When simple hexagonal Si (P6/mmm) is calculated with r²SCAN+rVV10, the density is 3.14 g/cm³, the atomization energy per atom is 4.41 eV per atom and the electronic DOS g(E$_F$) is 0.351 per eV per atom. Measurements on Si (Fd-3m) find a density of 2.33 g/cm³ (bulk) and a cohesive energy of 4.68 eV per atom (with the zero-point energy taken out).
We ran r²SCAN+rVV10 on tetragonal Cu$_2$La$_2$Sb$_3$As (I4mm) and found that its density is 7.40 g/cm³, its atomization energy per atom is 4.40 eV per atom and its electronic DOS g(E$_F$) is 0.202 per eV per atom.